First-principles data

ilmenite magnesium metastannate was studied in HSE06 hybrid DFT, where its lattice thermal conductivity along a at 300 K by the Boltzmann equation in HSE06 equals 13.26 W/(m K), its lattice thermal conductivity along b at 300 K by the Boltzmann equation in HSE06 equals 13.26 W/(m K), its lattice thermal conductivity along c at 300 K by the Boltzmann equation in HSE06 equals 12.06 W/(m K), its free path beyond which half of the heat is carried at 300 K by the Boltzmann equation in HSE06 equals 85.9 nm, its mean lattice thermal conductivity with one isotope of each element at 300 K by the Boltzmann equation in HSE06 equals 13.16 W/(m K) and its share of the heat-carrying phonons' scattering that is by four-phonon collisions at 300 K by the Boltzmann equation in HSE06 equals 3.6 %. When MgSnO3 (phase not stated) is measured, the thermal conductivity is 0.0761 W/(cm K) (317.3 K, bulk density 5.18 g/cm3, water absorption 0.26%) and the thermal conductivity is 0.0808 W/(cm K) (321.7 K, bulk density 5.18 g/cm3, water absorption 0.26%).
AgZn$_{2}$AlSe$_{4}$ [I-42m] was studied in HSE06 hybrid DFT, where its lattice thermal conductivity along a at 300 K by the Boltzmann equation in HSE06 equals 3.71 W/(m K), its lattice thermal conductivity along b at 300 K by the Boltzmann equation in HSE06 equals 3.71 W/(m K), its lattice thermal conductivity along c at 300 K by the Boltzmann equation in HSE06 equals 3.36 W/(m K), its free path beyond which half of the heat is carried at 300 K by the Boltzmann equation in HSE06 equals 105.5 nm, its mean lattice thermal conductivity with one isotope of each element at 300 K by the Boltzmann equation in HSE06 equals 3.64 W/(m K) and its share of the heat-carrying phonons' scattering that is by four-phonon collisions at 300 K by the Boltzmann equation in HSE06 equals 19.0 %.
Y$_{5}$ScN$_{6}$ [C2/m] was studied in HSE06 hybrid DFT, where its lattice thermal conductivity along a at 300 K by the Boltzmann equation in HSE06 equals 8.32 W/(m K), its lattice thermal conductivity along b at 300 K by the Boltzmann equation in HSE06 equals 8.12 W/(m K), its lattice thermal conductivity along c at 300 K by the Boltzmann equation in HSE06 equals 8.10 W/(m K), its free path beyond which half of the heat is carried at 300 K by the Boltzmann equation in HSE06 equals 38.5 nm, its mean lattice thermal conductivity with one isotope of each element at 300 K by the Boltzmann equation in HSE06 equals 8.16 W/(m K) and its share of the heat-carrying phonons' scattering that is by four-phonon collisions at 300 K by the Boltzmann equation in HSE06 equals 15.2 %.
Within HSE06 hybrid DFT, La$_{4}$O$_{4}$Se$_{2}$S [Amm2] is found to have a lattice thermal conductivity along a at 300 K by the Boltzmann equation in HSE06 of 3.87 W/(m K), a lattice thermal conductivity along b at 300 K by the Boltzmann equation in HSE06 of 5.19 W/(m K), a lattice thermal conductivity along c at 300 K by the Boltzmann equation in HSE06 of 2.03 W/(m K), a free path beyond which half of the heat is carried at 300 K by the Boltzmann equation in HSE06 of 12.1 nm, a mean lattice thermal conductivity with one isotope of each element at 300 K by the Boltzmann equation in HSE06 of 3.72 W/(m K) and a share of the heat-carrying phonons' scattering that is by four-phonon collisions at 300 K by the Boltzmann equation in HSE06 of 7.2 %.
Within HSE06 hybrid DFT, scheelite lithium yttrium fluoride is found to have a lattice thermal conductivity along a at 300 K by the Boltzmann equation in HSE06 of 4.81 W/(m K), a lattice thermal conductivity along b at 300 K by the Boltzmann equation in HSE06 of 4.81 W/(m K), a lattice thermal conductivity along c at 300 K by the Boltzmann equation in HSE06 of 6.21 W/(m K), a free path beyond which half of the heat is carried at 300 K by the Boltzmann equation in HSE06 of 27.0 nm, a mean lattice thermal conductivity with one isotope of each element at 300 K by the Boltzmann equation in HSE06 of 5.29 W/(m K) and a share of the heat-carrying phonons' scattering that is by four-phonon collisions at 300 K by the Boltzmann equation in HSE06 of 6.8 %. Experiment gives it a thermal conductivity of 7.2 W/(m K) (single crystal, in the basal plane) and a thermal conductivity of 7.2 W/(m K) (along c, 300 K).
HfSnO$_{4}$ [P2$_{1}$/c] was studied in HSE06 hybrid DFT, where its lattice thermal conductivity along a at 300 K by the Boltzmann equation in HSE06 equals 12.15 W/(m K), its lattice thermal conductivity along b at 300 K by the Boltzmann equation in HSE06 equals 13.36 W/(m K), its lattice thermal conductivity along c at 300 K by the Boltzmann equation in HSE06 equals 10.48 W/(m K), its free path beyond which half of the heat is carried at 300 K by the Boltzmann equation in HSE06 equals 84.6 nm, its mean lattice thermal conductivity with one isotope of each element at 300 K by the Boltzmann equation in HSE06 equals 12.12 W/(m K) and its share of the heat-carrying phonons' scattering that is by four-phonon collisions at 300 K by the Boltzmann equation in HSE06 equals 2.6 %.
Al$_{6}$Ge$_{5}$ [R-3c] was studied in HSE06 hybrid DFT, where its lattice thermal conductivity along a at 300 K by the Boltzmann equation in HSE06 equals 6.07 W/(m K), its lattice thermal conductivity along b at 300 K by the Boltzmann equation in HSE06 equals 6.07 W/(m K), its lattice thermal conductivity along c at 300 K by the Boltzmann equation in HSE06 equals 7.03 W/(m K), its free path beyond which half of the heat is carried at 300 K by the Boltzmann equation in HSE06 equals 197.4 nm, its mean lattice thermal conductivity with one isotope of each element at 300 K by the Boltzmann equation in HSE06 equals 6.48 W/(m K) and its share of the heat-carrying phonons' scattering that is by four-phonon collisions in HSE06 at 300 K equals 9 %.
ScGa$_{2}$RhO$_{6}$ [Cm] was studied in HSE06 hybrid DFT, where its lattice thermal conductivity along a at 300 K by the Boltzmann equation in HSE06 equals 19.72 W/(m K), its lattice thermal conductivity along b at 300 K by the Boltzmann equation in HSE06 equals 50.01 W/(m K), its lattice thermal conductivity along c at 300 K by the Boltzmann equation in HSE06 equals 25.46 W/(m K), its free path beyond which half of the heat is carried at 300 K by the Boltzmann equation in HSE06 equals 112.3 nm, its mean lattice thermal conductivity with one isotope of each element at 300 K by the Boltzmann equation in HSE06 equals 32.28 W/(m K) and its share of the heat-carrying phonons' scattering that is by four-phonon collisions at 300 K by the Boltzmann equation in HSE06 equals 3.9 %.
Within HSE06 hybrid DFT, sodium aurate [I4$_{1}$/amd] is found to have a lattice thermal conductivity along a at 300 K by the Boltzmann equation in HSE06 of 3.34 W/(m K), a lattice thermal conductivity along b at 300 K by the Boltzmann equation in HSE06 of 3.34 W/(m K), a lattice thermal conductivity along c at 300 K by the Boltzmann equation in HSE06 of 5.76 W/(m K), a free path beyond which half of the heat is carried at 300 K by the Boltzmann equation in HSE06 of 25.3 nm, a mean lattice thermal conductivity with one isotope of each element at 300 K by the Boltzmann equation in HSE06 of 4.15 W/(m K) and a share of the heat-carrying phonons' scattering that is by four-phonon collisions at 300 K by the Boltzmann equation in HSE06 of 15.1 %.
Within HSE06 hybrid DFT, BaMgPt2O6 [C2221] is found to have a lattice thermal conductivity along a at 300 K by the Boltzmann equation in HSE06 of 16.81 W/(m K), a lattice thermal conductivity along b at 300 K by the Boltzmann equation in HSE06 of 18.37 W/(m K), a lattice thermal conductivity along c at 300 K by the Boltzmann equation in HSE06 of 3.87 W/(m K), a free path beyond which half of the heat is carried at 300 K by the Boltzmann equation in HSE06 of 37.9 nm, a mean lattice thermal conductivity with one isotope of each element at 300 K by the Boltzmann equation in HSE06 of 13.23 W/(m K) and a share of the heat-carrying phonons' scattering that is by four-phonon collisions at 300 K by the Boltzmann equation in HSE06 of 6.2 %.
Within HSE06 hybrid DFT, tetragonal lanthanum orthovanadate is found to have a lattice thermal conductivity along a at 300 K by the Boltzmann equation in HSE06 of 6.68 W/(m K), a lattice thermal conductivity along b at 300 K by the Boltzmann equation in HSE06 of 6.68 W/(m K), a lattice thermal conductivity along c at 300 K by the Boltzmann equation in HSE06 of 10.13 W/(m K), a free path beyond which half of the heat is carried at 300 K by the Boltzmann equation in HSE06 of 37.7 nm, a mean lattice thermal conductivity with one isotope of each element at 300 K by the Boltzmann equation in HSE06 of 7.83 W/(m K) and a share of the heat-carrying phonons' scattering that is by four-phonon collisions at 300 K by the Boltzmann equation in HSE06 of 7.0 %.
Within HSE06 hybrid DFT, Pb3Cu8ZnO8 [C2] is found to have a lattice thermal conductivity along a at 300 K by the Boltzmann equation in HSE06 of 2.70 W/(m K), a lattice thermal conductivity along b at 300 K by the Boltzmann equation in HSE06 of 2.26 W/(m K), a lattice thermal conductivity along c at 300 K by the Boltzmann equation in HSE06 of 2.95 W/(m K), a free path beyond which half of the heat is carried at 300 K by the Boltzmann equation in HSE06 of 59.5 nm, a mean lattice thermal conductivity with one isotope of each element at 300 K by the Boltzmann equation in HSE06 of 2.65 W/(m K) and a share of the heat-carrying phonons' scattering that is by four-phonon collisions at 300 K by the Boltzmann equation in HSE06 of 9.8 %.
Within HSE06 hybrid DFT, CaSiTeO$_{6}$ [P6$_{3}$22] is found to have a lattice thermal conductivity along a at 300 K by the Boltzmann equation in HSE06 of 20.38 W/(m K), a lattice thermal conductivity along b at 300 K by the Boltzmann equation in HSE06 of 20.38 W/(m K), a lattice thermal conductivity along c at 300 K by the Boltzmann equation in HSE06 of 6.53 W/(m K), a free path beyond which half of the heat is carried at 300 K by the Boltzmann equation in HSE06 of 63.1 nm, a mean lattice thermal conductivity with one isotope of each element at 300 K by the Boltzmann equation in HSE06 of 16.11 W/(m K) and a share of the heat-carrying phonons' scattering that is by four-phonon collisions at 300 K by the Boltzmann equation in HSE06 of 4.0 %.
Within HSE06 hybrid DFT, Sr2Bi2O5 [P21/m] is found to have a lattice thermal conductivity along a at 300 K by the Boltzmann equation in HSE06 of 1.47 W/(m K), a lattice thermal conductivity along b at 300 K by the Boltzmann equation in HSE06 of 2.98 W/(m K), a lattice thermal conductivity along c at 300 K by the Boltzmann equation in HSE06 of 3.00 W/(m K), a free path beyond which half of the heat is carried at 300 K by the Boltzmann equation in HSE06 of 33.2 nm, a mean lattice thermal conductivity with one isotope of each element at 300 K by the Boltzmann equation in HSE06 of 2.45 W/(m K) and a share of the heat-carrying phonons' scattering that is by four-phonon collisions at 300 K by the Boltzmann equation in HSE06 of 7.8 %.
monoclinic yttrium(III) oxide was studied in HSE06 hybrid DFT, where its lattice thermal conductivity along a at 300 K by the Boltzmann equation in HSE06 equals 4.28 W/(m K), its lattice thermal conductivity along b at 300 K by the Boltzmann equation in HSE06 equals 5.29 W/(m K), its lattice thermal conductivity along c at 300 K by the Boltzmann equation in HSE06 equals 3.96 W/(m K), its free path beyond which half of the heat is carried at 300 K by the Boltzmann equation in HSE06 equals 31.8 nm, its mean lattice thermal conductivity with one isotope of each element at 300 K by the Boltzmann equation in HSE06 equals 4.52 W/(m K) and its share of the heat-carrying phonons' scattering that is by four-phonon collisions at 300 K by the Boltzmann equation in HSE06 equals 10.0 %. As measured, Y2O3 (Ia-3) has a thermal conductivity of 14 W/(m K) (293 K) and a thermal conductivity of 12.8 W/(m K) (295 K).
Within HSE06 hybrid DFT, ordered Ge$_{0.5}$Si$_{0.5}$S$_{2}$ [I-4] is found to have a lattice thermal conductivity along a at 300 K by the Boltzmann equation in HSE06 of 9.14 W/(m K), a lattice thermal conductivity along b at 300 K by the Boltzmann equation in HSE06 of 9.14 W/(m K), a lattice thermal conductivity along c at 300 K by the Boltzmann equation in HSE06 of 11.55 W/(m K), a free path beyond which half of the heat is carried at 300 K by the Boltzmann equation in HSE06 of 54.6 nm, a mean lattice thermal conductivity with one isotope of each element at 300 K by the Boltzmann equation in HSE06 of 10.16 W/(m K) and a share of the heat-carrying phonons' scattering that is by four-phonon collisions at 300 K by the Boltzmann equation in HSE06 of 13.0 %.
ZnTeO4 [P2/c] was studied in HSE06 hybrid DFT, where its lattice thermal conductivity along a at 300 K by the Boltzmann equation in HSE06 equals 4.64 W/(m K), its lattice thermal conductivity along b at 300 K by the Boltzmann equation in HSE06 equals 3.67 W/(m K), its lattice thermal conductivity along c at 300 K by the Boltzmann equation in HSE06 equals 5.10 W/(m K), its free path beyond which half of the heat is carried at 300 K by the Boltzmann equation in HSE06 equals 15.7 nm, its mean lattice thermal conductivity with one isotope of each element at 300 K by the Boltzmann equation in HSE06 equals 4.57 W/(m K) and its share of the heat-carrying phonons' scattering that is by four-phonon collisions at 300 K by the Boltzmann equation in HSE06 equals 16.2 %.
AgNi$_{2}$TeO$_{6}$ [P1] was studied in HSE06 hybrid DFT (remark: without scattering by spins, k-mesh untested), where its lattice thermal conductivity along a at 300 K by the Boltzmann equation in HSE06 equals 6.86 W/(m K), its lattice thermal conductivity along b at 300 K by the Boltzmann equation in HSE06 equals 5.71 W/(m K), its lattice thermal conductivity along c at 300 K by the Boltzmann equation in HSE06 equals 5.88 W/(m K), its mean lattice thermal conductivity with one isotope of each element at 300 K by the Boltzmann equation in HSE06 equals 5.71 W/(m K) and its lattice thermal conductivity in its best direction at 300 K by the Boltzmann equation in HSE06 equals 6.96 W/(m K).
AlV$_{3}$O$_{6}$F$_{2}$ [C2/m] was studied in HSE06 hybrid DFT (remark: without scattering by spins), where its lattice thermal conductivity along a at 300 K by the Boltzmann equation in HSE06 equals 23.33 W/(m K), its lattice thermal conductivity along b at 300 K by the Boltzmann equation in HSE06 equals 25.25 W/(m K), its lattice thermal conductivity along c at 300 K by the Boltzmann equation in HSE06 equals 34.44 W/(m K), its mean lattice thermal conductivity with one isotope of each element at 300 K by the Boltzmann equation in HSE06 equals 25.33 W/(m K) and its lattice thermal conductivity in its best direction at 300 K by the Boltzmann equation in HSE06 equals 34.44 W/(m K).
Cs$_{4}$FeRuO$_{6}$ [P2/c] was studied in HSE06 hybrid DFT (remark: without scattering by spins), where its lattice thermal conductivity along a at 300 K by the Boltzmann equation in HSE06 equals 0.45 W/(m K), its lattice thermal conductivity along b at 300 K by the Boltzmann equation in HSE06 equals 0.38 W/(m K), its lattice thermal conductivity along c at 300 K by the Boltzmann equation in HSE06 equals 0.88 W/(m K), its mean lattice thermal conductivity with one isotope of each element at 300 K by the Boltzmann equation in HSE06 equals 0.57 W/(m K) and its lattice thermal conductivity in its best direction at 300 K by the Boltzmann equation in HSE06 equals 0.88 W/(m K).
Within HSE06 hybrid DFT, Lu$_{2}$MoO$_{6}$ [P321] is found to have a lattice thermal conductivity along a at 300 K by the Boltzmann equation in HSE06 of 1.34 W/(m K), a lattice thermal conductivity along b at 300 K by the Boltzmann equation in HSE06 of 1.34 W/(m K), a lattice thermal conductivity along c at 300 K by the Boltzmann equation in HSE06 of 2.02 W/(m K), a free path beyond which half of the heat is carried at 300 K by the Boltzmann equation in HSE06 of 11.1 nm, a mean lattice thermal conductivity with one isotope of each element at 300 K by the Boltzmann equation in HSE06 of 1.57 W/(m K) and a share of the heat-carrying phonons' scattering that is by four-phonon collisions at 300 K by the Boltzmann equation in HSE06 of 7.0 %.
ZnMnS$_{2}$ [Pna2$_{1}$] was studied in HSE06 hybrid DFT (remark: without scattering by spins), where its lattice thermal conductivity along a at 300 K by the Boltzmann equation in HSE06 equals 21.30 W/(m K), its lattice thermal conductivity along b at 300 K by the Boltzmann equation in HSE06 equals 21.67 W/(m K), its lattice thermal conductivity along c at 300 K by the Boltzmann equation in HSE06 equals 21.08 W/(m K), its mean lattice thermal conductivity with one isotope of each element at 300 K by the Boltzmann equation in HSE06 equals 22.16 W/(m K) and its lattice thermal conductivity in its best direction at 300 K by the Boltzmann equation in HSE06 equals 21.67 W/(m K).
Within HSE06 hybrid DFT, HfZrTa2O9 [Pm] is found to have a lattice thermal conductivity along a at 300 K by the Boltzmann equation in HSE06 of 4.38 W/(m K), a lattice thermal conductivity along b at 300 K by the Boltzmann equation in HSE06 of 11.65 W/(m K), a lattice thermal conductivity along c at 300 K by the Boltzmann equation in HSE06 of 14.30 W/(m K), a free path beyond which half of the heat is carried at 300 K by the Boltzmann equation in HSE06 of 25.0 nm, a mean lattice thermal conductivity with one isotope of each element at 300 K by the Boltzmann equation in HSE06 of 10.05 W/(m K) and a share of the heat-carrying phonons' scattering that is by four-phonon collisions at 300 K by the Boltzmann equation in HSE06 of 7.5 %.
Within HSE06 hybrid DFT, triclinic Li6CuB4O10 [#2] (remark: without scattering by spins) is found to have a lattice thermal conductivity along a at 300 K by the Boltzmann equation in HSE06 of 3.18 W/(m K), a lattice thermal conductivity along b at 300 K by the Boltzmann equation in HSE06 of 3.27 W/(m K), a lattice thermal conductivity along c at 300 K by the Boltzmann equation in HSE06 of 3.08 W/(m K), a mean lattice thermal conductivity with one isotope of each element at 300 K by the Boltzmann equation in HSE06 of 3.31 W/(m K) and a lattice thermal conductivity in its best direction at 300 K by the Boltzmann equation in HSE06 of 4.15 W/(m K).
Within HSE06 hybrid DFT, Aurivillius-phase SBT [Cmc2$_{1}$] is found to have a lattice thermal conductivity along a at 300 K by the Boltzmann equation in HSE06 of 0.95 W/(m K), a lattice thermal conductivity along b at 300 K by the Boltzmann equation in HSE06 of 2.11 W/(m K), a lattice thermal conductivity along c at 300 K by the Boltzmann equation in HSE06 of 2.22 W/(m K), a free path beyond which half of the heat is carried at 300 K by the Boltzmann equation in HSE06 of 1.9 nm, a mean lattice thermal conductivity with one isotope of each element at 300 K by the Boltzmann equation in HSE06 of 1.76 W/(m K) and a share of the heat-carrying phonons' scattering that is by four-phonon collisions at 300 K by the Boltzmann equation in HSE06 of 14.0 %.
Mg$_{2}$Si$_{5}$N$_{8}$ [Cc] was studied in HSE06 hybrid DFT, where its lattice thermal conductivity along a at 300 K by the Boltzmann equation in HSE06 equals 11.49 W/(m K), its lattice thermal conductivity along b at 300 K by the Boltzmann equation in HSE06 equals 7.87 W/(m K), its lattice thermal conductivity along c at 300 K by the Boltzmann equation in HSE06 equals 13.55 W/(m K), its free path beyond which half of the heat is carried at 300 K by the Boltzmann equation in HSE06 equals 190.5 nm, its mean lattice thermal conductivity with one isotope of each element at 300 K by the Boltzmann equation in HSE06 equals 10.77 W/(m K) and its share of the heat-carrying phonons' scattering that is by four-phonon collisions at 300 K by the Boltzmann equation in HSE06 equals 7.9 %.
Zn$_{2}$HfTiN$_{4}$ [Pc] was studied in HSE06 hybrid DFT, where its lattice thermal conductivity along a at 300 K by the Boltzmann equation in HSE06 equals 5.03 W/(m K), its lattice thermal conductivity along b at 300 K by the Boltzmann equation in HSE06 equals 5.84 W/(m K), its lattice thermal conductivity along c at 300 K by the Boltzmann equation in HSE06 equals 5.60 W/(m K), its free path beyond which half of the heat is carried at 300 K by the Boltzmann equation in HSE06 equals 57.1 nm, its mean lattice thermal conductivity with one isotope of each element at 300 K by the Boltzmann equation in HSE06 equals 5.52 W/(m K) and its share of the heat-carrying phonons' scattering that is by four-phonon collisions at 300 K by the Boltzmann equation in HSE06 equals 8.8 %.
Within HSE06 hybrid DFT, KYHf$_{3}$CN$_{4}$ [R3m] is found to have a lattice thermal conductivity along a at 300 K by the Boltzmann equation in HSE06 of 17.03 W/(m K), a lattice thermal conductivity along b at 300 K by the Boltzmann equation in HSE06 of 17.03 W/(m K), a lattice thermal conductivity along c at 300 K by the Boltzmann equation in HSE06 of 2.91 W/(m K), a free path beyond which half of the heat is carried at 300 K by the Boltzmann equation in HSE06 of 21.9 nm, a mean lattice thermal conductivity with one isotope of each element at 300 K by the Boltzmann equation in HSE06 of 12.56 W/(m K) and a share of the heat-carrying phonons' scattering that is by four-phonon collisions at 300 K by the Boltzmann equation in HSE06 of 8.7 %.
Li$_{5}$NbO$_{5}$ [C2/m] was studied in HSE06 hybrid DFT, where its lattice thermal conductivity along a at 300 K by the Boltzmann equation in HSE06 equals 2.31 W/(m K), its lattice thermal conductivity along b at 300 K by the Boltzmann equation in HSE06 equals 5.36 W/(m K), its lattice thermal conductivity along c at 300 K by the Boltzmann equation in HSE06 equals 2.52 W/(m K), its free path beyond which half of the heat is carried at 300 K by the Boltzmann equation in HSE06 equals 5.7 nm, its mean lattice thermal conductivity with one isotope of each element at 300 K by the Boltzmann equation in HSE06 equals 3.43 W/(m K) and its share of the heat-carrying phonons' scattering that is by four-phonon collisions at 300 K by the Boltzmann equation in HSE06 equals 19.3 %.
Within HSE06 hybrid DFT, FeO [C2/c] (remark: without scattering by spins) is found to have a lattice thermal conductivity along a at 300 K by the Boltzmann equation in HSE06 of 8.09 W/(m K), a lattice thermal conductivity along b at 300 K by the Boltzmann equation in HSE06 of 8.96 W/(m K), a lattice thermal conductivity along c at 300 K by the Boltzmann equation in HSE06 of 6.37 W/(m K), a mean lattice thermal conductivity with one isotope of each element at 300 K by the Boltzmann equation in HSE06 of 8.17 W/(m K) and a lattice thermal conductivity in its best direction at 300 K by the Boltzmann equation in HSE06 of 9.40 W/(m K). Experimentally, FeO (Fm-3m) has a thermal conductivity of 2.3 W/(m K) (polycrystal, 298 K, laser flash).
AgBiS2 [Pnma] was studied in HSE06 hybrid DFT, where its lattice thermal conductivity along a at 300 K by the Boltzmann equation in HSE06 equals 1.07 W/(m K), its lattice thermal conductivity along b at 300 K by the Boltzmann equation in HSE06 equals 1.72 W/(m K), its lattice thermal conductivity along c at 300 K by the Boltzmann equation in HSE06 equals 0.73 W/(m K), its free path beyond which half of the heat is carried at 300 K by the Boltzmann equation in HSE06 equals 40.4 nm, its mean lattice thermal conductivity with one isotope of each element at 300 K by the Boltzmann equation in HSE06 equals 1.18 W/(m K) and its share of the heat-carrying phonons' scattering that is by four-phonon collisions at 300 K by the Boltzmann equation in HSE06 equals 19.6 %. In experiments on AgBiS2 (phase not stated), the thermal conductivity is 0.68 W/(m K) (298 K, lattice part, n-type).
AlRhO$_{3}$ [R-3] was studied in HSE06 hybrid DFT, where its lattice thermal conductivity along a at 300 K by the Boltzmann equation in HSE06 equals 32.87 W/(m K), its lattice thermal conductivity along b at 300 K by the Boltzmann equation in HSE06 equals 32.87 W/(m K), its lattice thermal conductivity along c at 300 K by the Boltzmann equation in HSE06 equals 30.63 W/(m K), its free path beyond which half of the heat is carried at 300 K by the Boltzmann equation in HSE06 equals 101.2 nm, its mean lattice thermal conductivity with one isotope of each element at 300 K by the Boltzmann equation in HSE06 equals 32.14 W/(m K) and its share of the heat-carrying phonons' scattering that is by four-phonon collisions at 300 K by the Boltzmann equation in HSE06 equals 1.9 %.